Simulation summary

HfIn<sub>2</sub>O<sub>7</sub>Si (space group No. 8), germanium substitutional on indium, 1/6 substitution by DFT-r2SCAN => lattice constant a 6.601 Å, lattice constant b 8.662 Å, lattice constant c 5.215 Å, mean distance from the doped site to its 6 nearest neighbours 2.044 Å, change in volume per atom -1.907 %
Mn2CoAl (space group P4mm), Fe substituting for Co, 1 in 8 by DFT-r2SCAN => lattice constant a 2.961 Å, lattice constant c 5.914 Å, mean distance from the doped site to its 14 nearest neighbours 2.709 Å, change in volume per atom 0.513 %
Al<sub>2</sub>AsGa<sub>4</sub>N<sub>5</sub> (space group No. 156), carbon substitutional on nitrogen (site 5 of 5), 1/15 substitution by DFT-r2SCAN => lattice constant a 3.267 Å, lattice constant c 16.48 Å, mean distance from the doped site to its 4 nearest neighbours 1.950 Å, change in volume per atom -0.082 %
CN<sub>5</sub>Nb<sub>4</sub>V<sub>2</sub> (space group No. 156), arsenic substitutional on nitrogen (site 4 of 5), 1/20 substitution by DFT-r2SCAN => lattice constant a 2.961 Å, lattice constant c 16.37 Å, mean distance from the doped site to its 7 nearest neighbours 2.396 Å, change in volume per atom 2.931 %
La2SnGe2 (space group P4/mbm), Pb substituting for Sn, 1 in 6 by DFT-r2SCAN => lattice constant a 7.716 Å, lattice constant c 4.484 Å, mean distance from the doped site to its 4 nearest neighbours 3.120 Å, change in volume per atom 0.477 %
OSc<sub>3</sub> (space group No. 193) by DFT-r2SCAN => lattice constant a 5.642 Å, lattice constant c 5.319 Å
Nb5Ga4 (space group P63/mcm), In substituting for Ga (9-fold site), 1 in 16 by DFT-r2SCAN => lattice constant a 7.989 Å, lattice constant c 5.453 Å, mean distance from the doped site to its 9 nearest neighbours 2.883 Å, change in volume per atom 1.096 %
FSeTl<sub>3</sub> (space group No. 11) by DFT-r2SCAN => lattice constant a 7.752 Å, lattice constant b 4.266 Å, lattice constant c 8.820 Å, density 8.145 g/cm³, mean distance to the nearest neighbour 2.772 Å, β of the conventional cell 96.28 °
Sb<sub>6</sub>Se<sub>4</sub>Te<sub>5</sub> (space group No. 12) by r2SCAN+D3(BJ) => lattice constant a 20.55 Å, lattice constant b 4.170 Å, lattice constant c 14.01 Å, density 6.091 g/cm³, mean distance to the nearest neighbour 2.882 Å, β of the conventional cell 130.1 °
CuFeO (space group No. 129) by rVV10 (remark: not the ground state) => lattice constant a 2.823 Å, lattice constant c 8.256 Å, density 6.836 g/cm³, mean distance to the nearest neighbour 2.135 Å, mean spacing of the layers 8.256 Å
ordered Cd<sub>0.6</sub>Hg<sub>0.4</sub>Se (space group No. 44) by DFT-HSE06 => lattice constant a 4.360 Å, lattice constant b 21.78 Å, lattice constant c 6.162 Å, density 6.434 g/cm³, mean distance to the nearest neighbour 2.665 Å, mean distance from Se to its 4 nearest neighbours 2.668 Å
AgCa<sub>2</sub>O<sub>6</sub>Te (space group No. 1) by DFT-PBEsol => lattice constant a 5.447 Å, lattice constant b 5.560 Å, lattice constant c 5.786 Å
MoRh (space group P4/mmm) by DFT-r2SCAN => lattice constant a 2.728 Å, lattice constant c 3.891 Å, density 11.40 g/cm³, mean distance to the nearest neighbour 2.728 Å, shortest distance between two atoms 2.728 Å
Mo<sub>4</sub>Ta<sub>3</sub>Ti (space group No. 123), niobium substitutional on tantalum (site 2 of 3), 1/12 substitution by DFT-r2SCAN => lattice constant a 4.529 Å, lattice constant c 6.402 Å, mean distance from the doped site to its 8 nearest neighbours 2.767 Å, change in volume per atom -0.007 %
tantalum(V) oxide (space group No. 12) by DFT-HSE06 => lattice constant a 8.612 Å, lattice constant b 6.676 Å, density 5.810 g/cm³, mean distance to the nearest neighbour 1.870 Å, β of the conventional cell 131.7 °, mean distance from Ta to its 5 nearest neighbours 1.924 Å [experimental value: Ta2O5 (orthorhombic): density 8.27 g/cm³]
Al<sub>3</sub>BaZn (space group No. 119) by DFT-r2SCAN => lattice constant a 4.523 Å, lattice constant c 11.31 Å, density 4.072 g/cm³, mean distance to the nearest neighbour 2.849 Å, shortest distance between two atoms 2.691 Å
Ca2MgPt4Sn3 (space group P-4m2) by DFT-PBEsol => lattice constant a 4.383 Å, lattice constant c 11.17 Å
A15 Mo3Al (space group Pm-3n), Mg substituting for Al, 1 in 8 by DFT-r2SCAN => lattice constant a 4.953 Å, mean distance from the doped site to its 12 nearest neighbours 2.788 Å, change in volume per atom 0.451 %
WO3 (space group P4/nmm), Rh substituting for W, 1 in 8 by DFT-r2SCAN => lattice constant a 5.301 Å, lattice constant c 3.952 Å, mean distance from the doped site to its 5 nearest neighbours 1.872 Å, change in volume per atom -0.422 %
Co<sub>2</sub>Ni<sub>3</sub>PtV<sub>2</sub> (space group No. 107) by DFT-PBEsol => lattice constant a 3.554 Å, lattice constant c 14.64 Å, density 10.61 g/cm³, mean distance to the nearest neighbour 2.490 Å, mean distance from Co to its 12 nearest neighbours 2.514 Å
Sc2Au6In (space group C2/m) by DFT-r2SCAN => lattice constant a 5.018 Å, lattice constant b 15.22 Å, lattice constant c 5.044 Å, density 13.72 g/cm³, mean distance to the nearest neighbour 2.864 Å, β of the conventional cell 119.4 °
CaPtAl4 (space group Cmcm) by DFT-r2SCAN => lattice constant a 4.203 Å, lattice constant b 15.74 Å, lattice constant c 6.789 Å, density 5.074 g/cm³, mean distance to the nearest neighbour 2.635 Å, shortest distance between two atoms 2.438 Å
MgCu2-type Pt<sub>2</sub>Yb by DFT-r2SCAN => lattice constant a 7.618 Å [experimental value: a = 7.381 Å (diffraction)]
Be<sub>6</sub>NiZn (space group No. 166), iron substitutional on beryllium (next to 10 Be, 1 Ni and 3 Zn), 1/24 substitution by DFT-r2SCAN => lattice constant a 3.698 Å, lattice constant c 18.27 Å, mean distance from the doped site to its 14 nearest neighbours 2.454 Å, change in volume per atom 1.629 %